DFT results

| compound | symmetry | system | theory | remark | result | observed |
|---|---|---|---|---|---|---|
| Ca-Mg-Zn compound CaMgZn | #107 | on the lattice of CaMgCu | DFT-PBEsol | - | basal-plane ρ_e-ph at 300 K 14.45 micro-ohm cm; c-axis ρ_e-ph at 300 K 13.26 micro-ohm cm; electron-phonon coupling constant λ 0.365; 300 K electron mean free path 9.351 nm | - |
| magnesium copper gallium germanide Mg3CuGa3Ge2 | #189 | - | DFT-r2SCAN | - | basal-plane ρ_e-ph at 300 K 19.47 micro-ohm cm; c-axis ρ_e-ph at 300 K 15.40 micro-ohm cm; electron-phonon coupling constant λ 0.450; 300 K electron mean free path 9.700 nm | - |
| cobalt platinum tungsten phosphide CoPtW2P4 | #164 | on the lattice of CoNiW2P4 | DFT-PBEsol | - | basal-plane ρ_e-ph at 300 K 26.63 micro-ohm cm; c-axis ρ_e-ph at 300 K 58.95 micro-ohm cm; electron-phonon coupling constant λ 0.463; 300 K electron mean free path 6.142 nm | - |
| yttrium rhodium copper silicide YRhCuSi2 | #119 | on the lattice of YAuCuSi2 | DFT-PBEsol | - | basal-plane ρ_e-ph at 300 K 37.12 micro-ohm cm; c-axis ρ_e-ph at 300 K 19.90 micro-ohm cm; electron-phonon coupling constant λ 0.498; 300 K electron mean free path 4.440 nm | - |
| Nb-W-Mo compound NbW4Mo | #156 | - | DFT-r2SCAN | - | basal-plane ρ_e-ph at 300 K 4.455 micro-ohm cm; c-axis ρ_e-ph at 300 K 4.642 micro-ohm cm; electron-phonon coupling constant λ 0.226; 300 K electron mean free path 21.50 nm | - |
| body-centered cubic Ta | - | +2.4% uniaxial strain along [111] | DFT-PBEsol | doubtful: two programs disagree under PBEsol | basal-plane ρ_e-ph at 300 K 13.75 micro-ohm cm; c-axis ρ_e-ph at 300 K 13.60 micro-ohm cm; electron-phonon coupling constant λ 1.012 | unstrained Ta (Im-3m): resistivity 13.1 μΩ cm (293 K), resistivity 13.5 μΩ cm (298 K), electron–phonon coupling constant 0.68 (tunnelling) |
| Mo2Zn | P-3m1 | on the lattice of Mo2Al | DFT-PBEsol | - | basal-plane ρ_e-ph at 300 K 10.57 micro-ohm cm; c-axis ρ_e-ph at 300 K 14.82 micro-ohm cm; electron-phonon coupling constant λ 0.288; 300 K electron mean free path 11.29 nm | - |
| Be-Sc compound Be5Sc | #191 | - | DFT-r2SCAN | - | basal-plane ρ_e-ph at 300 K 10.55 micro-ohm cm; c-axis ρ_e-ph at 300 K 8.309 micro-ohm cm; electron-phonon coupling constant λ 0.314; 300 K electron mean free path 13.07 nm | - |
| Cu-Ag compound Cu3Ag | #139 | - | DFT-r2SCAN | - | basal-plane ρ_e-ph at 300 K 2.182 micro-ohm cm; c-axis ρ_e-ph at 300 K 2.087 micro-ohm cm; electron-phonon coupling constant λ 0.153; 300 K electron mean free path 35.40 nm | - |
| ZrPdIn2 | P4/mmm | - | DFT-r2SCAN | - | basal-plane ρ_e-ph at 300 K 14.66 micro-ohm cm; c-axis ρ_e-ph at 300 K 13.47 micro-ohm cm; electron-phonon coupling constant λ 0.281; 300 K electron mean free path 11.00 nm | - |
| Mo-Rh-Al compound Mo2RhAl9 | #149 | - | DFT-r2SCAN | - | basal-plane ρ_e-ph at 300 K 41.06 micro-ohm cm; c-axis ρ_e-ph at 300 K 56.20 micro-ohm cm; electron-phonon coupling constant λ 0.281; 300 K electron mean free path 8.111 nm | - |
| niobium vanadium copper germanide NbVCu2Ge4 | #99 | - | DFT-PBEsol | doubtful | basal-plane ρ_e-ph at 300 K 78.44 micro-ohm cm; c-axis ρ_e-ph at 300 K 90.98 micro-ohm cm; electron-phonon coupling constant λ 0.187; 300 K electron mean free path 6.720 nm | - |
| scandium titanium boride ScTiB4 | #191 | 2 + 2 superlattice | DFT-r2SCAN | - | basal-plane ρ_e-ph at 300 K 9.581 micro-ohm cm; c-axis ρ_e-ph at 300 K 18.02 micro-ohm cm; electron-phonon coupling constant λ 0.272; 300 K electron mean free path 15.38 nm | - |
| Ba4SiP | P4/mmm | - | DFT-r2SCAN | doubtful | basal-plane ρ_e-ph at 300 K 94.73 micro-ohm cm; c-axis ρ_e-ph at 300 K 106.9 micro-ohm cm; electron-phonon coupling constant λ 0.303; 300 K electron mean free path 4.093 nm | - |
| ordered Zr0.5Ti0.5N | #166 | - | DFT-PBEsol | - | basal-plane ρ_e-ph at 300 K 15.86 micro-ohm cm; c-axis ρ_e-ph at 300 K 14.56 micro-ohm cm; electron-phonon coupling constant λ 0.695; 300 K electron mean free path 4.585 nm | - |
| Ti2AlN | R-3m | - | DFT-r2SCAN | - | basal-plane ρ_e-ph at 300 K 21.91 micro-ohm cm; c-axis ρ_e-ph at 300 K 23.10 micro-ohm cm; electron-phonon coupling constant λ 0.313; 300 K electron mean free path 7.864 nm | Ti2AlN (211 MAX phase, P63/mmc): resistivity 34.3 μΩ cm (300 K, sample b, residual resistivity ratio 2.8); Ti2AlN (P63/mmc): resistivity 39 μΩ cm (295 K) |
| Ta-W-Mo compound Ta3W2Mo | #156 | - | DFT-r2SCAN | - | basal-plane ρ_e-ph at 300 K 7.914 micro-ohm cm; c-axis ρ_e-ph at 300 K 9.043 micro-ohm cm; electron-phonon coupling constant λ 0.411; 300 K electron mean free path 9.803 nm | - |
| BaMg2Cu | R3m | on the lattice of BaMg2Au | DFT-r2SCAN | - | basal-plane ρ_e-ph at 300 K 23.77 micro-ohm cm; c-axis ρ_e-ph at 300 K 61.01 micro-ohm cm; electron-phonon coupling constant λ 0.475; 300 K electron mean free path 5.706 nm | - |
| lanthanum rhodium aluminum germanide La3RhAl3Ge2 | #189 | - | DFT-r2SCAN | - | basal-plane ρ_e-ph at 300 K 76.14 micro-ohm cm; c-axis ρ_e-ph at 300 K 52.41 micro-ohm cm; electron-phonon coupling constant λ 0.310; 300 K electron mean free path 6.002 nm | - |
| Li-Ag compound LiAg | #166 | - | DFT-PBEsol | - | basal-plane ρ_e-ph at 300 K 4.798 micro-ohm cm; c-axis ρ_e-ph at 300 K 7.656 micro-ohm cm; electron-phonon coupling constant λ 0.282; 300 K electron mean free path 16.96 nm | - |
| Cu-Pt compound CuPt3 | #123 | - | DFT-PBEsol | - | basal-plane ρ_e-ph at 300 K 10.24 micro-ohm cm; c-axis ρ_e-ph at 300 K 12.18 micro-ohm cm; electron-phonon coupling constant λ 0.418; 300 K electron mean free path 6.144 nm | - |
| Nb-Ti-Mo compound Nb4Ti2Mo3 | #164 | - | DFT-r2SCAN | - | basal-plane ρ_e-ph at 300 K 41.77 micro-ohm cm; c-axis ρ_e-ph at 300 K 42.13 micro-ohm cm; electron-phonon coupling constant λ 0.977; 300 K electron mean free path 2.166 nm | - |
| strontium copper indium silicide Sr2Cu2InSi | #99 | - | DFT-r2SCAN | - | basal-plane ρ_e-ph at 300 K 21.29 micro-ohm cm; c-axis ρ_e-ph at 300 K 143.2 micro-ohm cm; electron-phonon coupling constant λ 0.416; 300 K electron mean free path 6.649 nm | - |
| Mg3ZrRh4 | R-3m | - | DFT-r2SCAN | - | basal-plane ρ_e-ph at 300 K 6.338 micro-ohm cm; c-axis ρ_e-ph at 300 K 7.254 micro-ohm cm; electron-phonon coupling constant λ 0.146; 300 K electron mean free path 18.87 nm | - |
| Hf4AuN2S | #187 | - | DFT-r2SCAN | - | basal-plane ρ_e-ph at 300 K 34.35 micro-ohm cm; c-axis ρ_e-ph at 300 K 90.66 micro-ohm cm; electron-phonon coupling constant λ 0.463; 300 K electron mean free path 5.407 nm | - |
| iridium ruthenium oxide IrRuO4 | #113 | 2 + 2 superlattice | DFT-PBEsol | - | basal-plane ρ_e-ph at 300 K 11.69 micro-ohm cm; c-axis ρ_e-ph at 300 K 24.32 micro-ohm cm; electron-phonon coupling constant λ 0.220; 300 K electron mean free path 11.44 nm | - |
| HfWGe2Si2 | #99 | on the lattice of NbWGe2Si2 | DFT-PBEsol | - | basal-plane ρ_e-ph at 300 K 16.51 micro-ohm cm; c-axis ρ_e-ph at 300 K 24.59 micro-ohm cm; electron-phonon coupling constant λ 0.411; 300 K electron mean free path 10.39 nm | - |
| Ti-Rh-Zn compound TiRhZn | #164 | - | DFT-r2SCAN | - | basal-plane ρ_e-ph at 300 K 37.95 micro-ohm cm; c-axis ρ_e-ph at 300 K 53.63 micro-ohm cm; electron-phonon coupling constant λ 0.386; 300 K electron mean free path 5.146 nm | - |
| Ni-Cu compound NiCu | #187 | - | DFT-r2SCAN | - | basal-plane ρ_e-ph at 300 K 4.058 micro-ohm cm; c-axis ρ_e-ph at 300 K 4.587 micro-ohm cm; electron-phonon coupling constant λ 0.139; 300 K electron mean free path 18.04 nm | - |
| YPd2Al | P63/mmc | - | DFT-PBEsol | - | basal-plane ρ_e-ph at 300 K 13.65 micro-ohm cm; c-axis ρ_e-ph at 300 K 23.52 micro-ohm cm; electron-phonon coupling constant λ 0.360; 300 K electron mean free path 8.079 nm | - |
| Ca-Ti-Ga compound CaTiGa | #129 | on the lattice of CaScGa | DFT-PBEsol | - | basal-plane ρ_e-ph at 300 K 39.90 micro-ohm cm; c-axis ρ_e-ph at 300 K 96.97 micro-ohm cm; electron-phonon coupling constant λ 0.218; 300 K electron mean free path 6.169 nm | - |
| barium gold germanide BaAuGe3 | #107 | on the lattice of BaIrGe3 | DFT-PBEsol | - | basal-plane ρ_e-ph at 300 K 9.763 micro-ohm cm; c-axis ρ_e-ph at 300 K 54.13 micro-ohm cm; electron-phonon coupling constant λ 0.294; 300 K electron mean free path 14.62 nm | - |